First-principles data

ThPbRb2F8 (space group Pm) by HSE06 -> calculated Eg 6.61 eV
CdNa2Se2 (space group Cc) by HSE06 -> calculated Eg 2.11 eV
RhSbSe (space group Pmn21) by HSE06 -> calculated Eg 0.13 eV
PaO2I (space group P-3m1) by HSE06 -> calculated Eg 1.17 eV
AlCu4K4F15 (space group Pm) by HSE06 -> calculated Eg 4.61 eV
MgNa2Te2 (space group P-3m1) by HSE06 -> calculated Eg 2.35 eV
MgFe4As2 (space group P42/mnm) by r2SCAN -> calculated Eg 0.00 eV
AlSrSiH (space group P3m1) by DD-r2SCANH with spin-orbit coupling -> calculated Eg 1.23 eV; vs observed: optical gap 0.63 eV (at an unstated temperature, by optical absorption)
AgAuS (space group C2/m) by HSE06 -> calculated Eg 1.67 eV
NaSi2BO6 (space group I-4) by HSE06 -> calculated Eg 7.54 eV
CoYO3 (space group Pnma) by HSE06 -> calculated Eg 3.17 eV
Sm2O3 (space group P6322) by HSE06 (remark: 4f levels left out) -> calculated Eg 3.84 eV; vs observed: Sm2O3 (phase not stated): band gap 5.0 eV